We ran MACE-MPA-0 (machine-learned potential) on Cs2SnBr4Cl2 [I4/mmm] and found that its modulus of rigidity (Hill average) is 5.94 GPa, its E$_{VRH}$ is 14.59 GPa, its C$_{11}$ is 16.71 GPa, its C$_{12}$ is 6.28 GPa, its C$_{13}$ is 4.98 GPa and its C$_{33}$ is 14.85 GPa.
We ran PET-OMat-S (machine-learned potential) on BaAgFeAs$_2$ [F222] and found that its modulus of rigidity (Hill average) is 20.15 GPa, its E$_{VRH}$ is 52.48 GPa, its ν$_H$ is 0.302, its polycrystalline P-wave velocity is 3.323 km/s, its polycrystalline transverse sound velocity is 1.770 km/s and its Debye temperature (elastic) is 206.2 K.
When trigonal selenium is calculated with PBEsol (remark: doubtful: it relaxed to a cell whose proportions differ from the given one's by over 8%), the modulus of rigidity (Hill average) is 20.44 GPa, the E$_{VRH}$ is 50.03 GPa, the C$_{11}$ is 38.75 GPa, the C$_{12}$ is 10.74 GPa and the C$_{13}$ is 29.90 GPa. In experiments on it, the shear modulus is 9.2 GPa (hexagonal, 300 K, Voigt-Reuss-Hill average of measured single-crystal constants), the Young's modulus is 23.4 GPa (hexagonal, isotropic average of single-crystal elastic constants, ultrasonics), the C11 is 19.8 GPa (at room temperature, on a single crystal), the C12 is 7.3 GPa (trigonal, single crystal, 298 K) and the C13 is 26.2 GPa (hexagonal, single crystal, 300 K).
We ran PET-OMat-S (machine-learned potential) on Fe5Ni3 [C2] and found that its modulus of rigidity (Hill average) is 53.50 GPa, its E$_{VRH}$ is 144.2 GPa, its ν$_H$ is 0.348, its polycrystalline P-wave velocity is 5.252 km/s, its polycrystalline transverse sound velocity is 2.536 km/s and its Debye temperature (elastic) is 377.5 K.
We ran SevenNet-l3i5 (machine-learned potential) on HfZrTi$_2$N$_4$ [C2/m] and found that its modulus of rigidity (Hill average) is 124.0 GPa, its E$_{VRH}$ is 319.0 GPa, its ν$_H$ is 0.287, its polycrystalline P-wave velocity is 7.164 km/s, its polycrystalline transverse sound velocity is 3.918 km/s and its Debye temperature (elastic) is 587.8 K.
When zinc selenide (on the lattice of ZnS) is calculated with PET-OMat-S (machine-learned potential), the modulus of rigidity (Hill average) is 23.88 GPa, the E$_{VRH}$ is 66.78 GPa, the C$_{11}$ is 126.8 GPa, the C$_{12}$ is 100.8 GPa, the C$_{44}$ is 35.85 GPa and the ν$_H$ is 0.398. In experiments on unstrained ZnSe (cubic, F-43m), the Young's modulus is 67.2 GPa. In experiments on unstrained ZnSe (sphalerite, F-43m), the Poisson's ratio is 0.28 (CVD material).
We ran SevenNet-0 (machine-learned potential) on titanium orthosilicate [F$\bar{4}$3m] (on the lattice of ZrSiO4) and found that its modulus of rigidity (Hill average) is 31.31 GPa, its E$_{VRH}$ is 80.14 GPa, its C$_{11}$ is 91.85 GPa, its C$_{12}$ is 45.01 GPa, its C$_{44}$ is 38.04 GPa and its ν$_H$ is 0.280.
We ran PET-MAD-S 1.6 (machine-learned potential) on Mo$_6$AlGe [Pm$\bar{3}$] and found that its modulus of rigidity (Hill average) is 124.8 GPa, its E$_{VRH}$ is 306.7 GPa, its C$_{11}$ is 393.7 GPa, its C$_{12}$ is 85.76 GPa, its C$_{44}$ is 108.4 GPa and its ν$_H$ is 0.229.
When rock-salt rubidium fluoride is calculated with LDA, the modulus of rigidity (Hill average) is 16.59 GPa, the E$_{VRH}$ is 43.50 GPa, the C$_{11}$ is 82.69 GPa, the C$_{12}$ is 16.23 GPa and the C$_{44}$ is 10.00 GPa. Experimentally, RbF (Fm-3m) has a shear modulus of 12.74 GPa (rock salt, single crystal, 300 K, Hill average from single-crystal constants, ultrasonic pulse), a Young's modulus of 33.35 GPa (NaCl structure, polycrystal, 298 K, Voigt-Reuss-Hill average of single-crystal constants, from single-crystal elastic constants), a C11 of 55.09 GPa (NaCl type, single crystal, 300 K), a C12 of 14.49 GPa (NaCl type, single crystal, 300 K, adiabatic) and a C44 of 9.1 GPa (rock salt, single crystal).
We ran PBE on Sc$_2$AlN$_3$ [P$\bar{3}$m1] (on the lattice of Sc2GaN3) and found that its modulus of rigidity (Hill average) is 121.2 GPa, its E$_{VRH}$ is 296.3 GPa, its C$_{11}$ is 368.8 GPa, its C$_{12}$ is 97.19 GPa and its C$_{13}$ is 64.41 GPa.
We ran PET-OMat-S (machine-learned potential) on CaVAsO$_6$ [Cm] and found that its modulus of rigidity (Hill average) is 26.16 GPa, its E$_{VRH}$ is 63.44 GPa, its ν$_H$ is 0.213, its polycrystalline P-wave velocity is 4.774 km/s, its polycrystalline transverse sound velocity is 2.884 km/s and its Debye temperature (elastic) is 381.8 K.
When CdZn$_2$STe$_2$ [Cm] is calculated with PBEsol, the modulus of rigidity (Hill average) is 21.96 GPa, the E$_{VRH}$ is 57.89 GPa, the ν$_H$ is 0.318, the polycrystalline P-wave velocity is 3.855 km/s and the polycrystalline transverse sound velocity is 1.992 km/s.
We ran PET-OMat-S (machine-learned potential) on HfSiC$_2$ [Pm] and found that its modulus of rigidity (Hill average) is 132.5 GPa and its E$_{VRH}$ is 320.0 GPa.
We ran MACE-MPA-0 (machine-learned potential) on FeNi$_2$Te$_4$ [Fd$\bar{3}$m] and found that its modulus of rigidity (Hill average) is 39.52 GPa, its E$_{VRH}$ is 95.57 GPa, its C$_{11}$ is 116.6 GPa, its C$_{12}$ is 23.81 GPa and its C$_{44}$ is 35.51 GPa.
We ran AM05 on rock-salt thallium bromide (on the lattice of TlCl) and found that its modulus of rigidity (Hill average) is 9.28 GPa, its E$_{VRH}$ is 25.63 GPa, its C$_{11}$ is 84.74 GPa, its C$_{12}$ is 11.46 GPa and its C$_{44}$ is 1.76 GPa. Experiment gives unstrained TlBr (Pm-3m) a shear modulus of 8.7 GPa and a Young's modulus of 23 GPa.
We ran PBE on CdAs [Pbca] and found that its modulus of rigidity (Hill average) is 21.60 GPa and its E$_{VRH}$ is 56.50 GPa.
When Mn3Fe9Co4 [Pmmm] is calculated with SevenNet-l3i5 (machine-learned potential), the modulus of rigidity (Hill average) is 62.47 GPa, the E$_{VRH}$ is 167.4 GPa, the ν$_H$ is 0.340, the polycrystalline P-wave velocity is 5.582 km/s, the polycrystalline transverse sound velocity is 2.751 km/s and the Debye temperature (elastic) is 409.1 K.
We ran PET-MAD-S 1.6 (machine-learned potential) on BeGeCTe [I2$_1$2$_1$2$_1$] and found that its modulus of rigidity (Hill average) is 54.45 GPa and its E$_{VRH}$ is 137.1 GPa.
We ran optB88-vdW on SiGe [P3m1] and found that its modulus of rigidity (Hill average) is 55.56 GPa, its E$_{VRH}$ is 132.1 GPa, its C$_{11}$ is 152.3 GPa, its C$_{12}$ is 34.94 GPa and its C$_{13}$ is 25.94 GPa.
When BaSrRuTiO$_6$ [P4$_2$/mmc] is calculated with MACE-MPA-0 (machine-learned potential), the modulus of rigidity (Hill average) is 76.05 GPa, the E$_{VRH}$ is 197.5 GPa, the highest Gamma-point phonon wavenumber of the calculated cell is 708.1 cm-1 and the energy relative to the F$\bar{4}$3m ordering is 13.92 meV atom⁻¹.
When InTl$_2$GaSe$_4$ [P2/m] is calculated with PET-OMat-S (machine-learned potential), the modulus of rigidity (Hill average) is 16.89 GPa and the E$_{VRH}$ is 44.52 GPa.
When CdSiSeTe$_2$ [R3m] is calculated with LDA, the modulus of rigidity (Hill average) is 13.29 GPa, the E$_{VRH}$ is 35.59 GPa, the C$_{11}$ is 78.22 GPa, the C$_{12}$ is 45.85 GPa, the C$_{13}$ is 19.20 GPa and the C$_{33}$ is 39.65 GPa.
When wurtzite cadmium telluride is calculated with LAK, the modulus of rigidity (Hill average) is 14.44 GPa, the E$_{VRH}$ is 38.29 GPa, the C$_{11}$ is 57.05 GPa, the C$_{12}$ is 29.87 GPa and the C$_{13}$ is 21.37 GPa. Experimentally, CdTe (F-43m) has a shear modulus of 14 GPa (polycrystal, 298 K) and a Young's modulus of 38.4 GPa.
We ran LDA on Cs$_3$HBr$_2$ [P$\bar{6}$m2] and found that its modulus of rigidity (Hill average) is 5.04 GPa, its E$_{VRH}$ is 13.59 GPa, its C$_{11}$ is 17.06 GPa, its C$_{12}$ is 11.53 GPa and its C$_{13}$ is 11.78 GPa.
When CdMnSe$_2$ [R$\bar{3}$m] is calculated with MACE-MPA-0 (machine-learned potential), the modulus of rigidity (Hill average) is 25.68 GPa, the E$_{VRH}$ is 67.97 GPa, the C$_{11}$ is 100.1 GPa, the C$_{12}$ is 44.64 GPa, the C$_{13}$ is 47.87 GPa and the C$_{33}$ is 96.98 GPa.
When PbSnSSe [R3m] is calculated with PBE, the modulus of rigidity (Hill average) is 23.77 GPa, the E$_{VRH}$ is 59.87 GPa, the C$_{11}$ is 81.07 GPa, the C$_{12}$ is 24.65 GPa, the C$_{13}$ is 28.43 GPa and the C$_{33}$ is 53.60 GPa.
We ran PBE+D3(BJ) on Cd$_2$AsI [P3m1] (remark: doubtful) and found that its modulus of rigidity (Hill average) is 5.28 GPa, its E$_{VRH}$ is 14.89 GPa, its C$_{11}$ is 51.08 GPa, its C$_{12}$ is 42.48 GPa, its C$_{13}$ is 10.21 GPa and its C$_{33}$ is 36.94 GPa.
When HfZrRe2Si2 [Pm] is calculated with SevenNet-0 (machine-learned potential), the modulus of rigidity (Hill average) is 51.39 GPa, the E$_{VRH}$ is 141.9 GPa and the energy relative to the Amm2 ordering is 0.752 meV atom⁻¹.
We ran PET-OMAD-S (machine-learned potential) on CuAu-ordered InGaSb$_2$ and found that its modulus of rigidity (Hill average) is 22.72 GPa, its E$_{VRH}$ is 57.87 GPa, its energy per atom referenced to the P3m1 structure is -10.05 meV atom⁻¹, its ν$_H$ is 0.274, its empirically predicted hardness H$_V$ is 3.430 GPa and its polycrystalline P-wave velocity is 3.596 km/s.
When IrCo$_3$Si$_4$ [R3] is calculated with r2SCAN, the modulus of rigidity (Hill average) is 108.9 GPa, the E$_{VRH}$ is 285.1 GPa, the C$_{11}$ is 387.5 GPa, the C$_{12}$ is 172.5 GPa, the C$_{13}$ is 173.1 GPa and the C$_{33}$ is 431.8 GPa.
When Fe$_7$Pd [Im$\bar{3}$m] is calculated with EAM (force field), the modulus of rigidity (Hill average) is 76.04 GPa, the E$_{VRH}$ is 199.4 GPa, the C$_{11}$ is 232.3 GPa, the C$_{12}$ is 147.5 GPa, the C$_{44}$ is 112.4 GPa and the ν$_H$ is 0.311.
We ran RPBE on Mg$_2$SSe [P$\bar{4}$m2] and found that its modulus of rigidity (Hill average) is 19.62 GPa, its E$_{VRH}$ is 51.72 GPa, its C$_{11}$ is 79.75 GPa, its C$_{12}$ is 23.98 GPa and its C$_{13}$ is 39.41 GPa.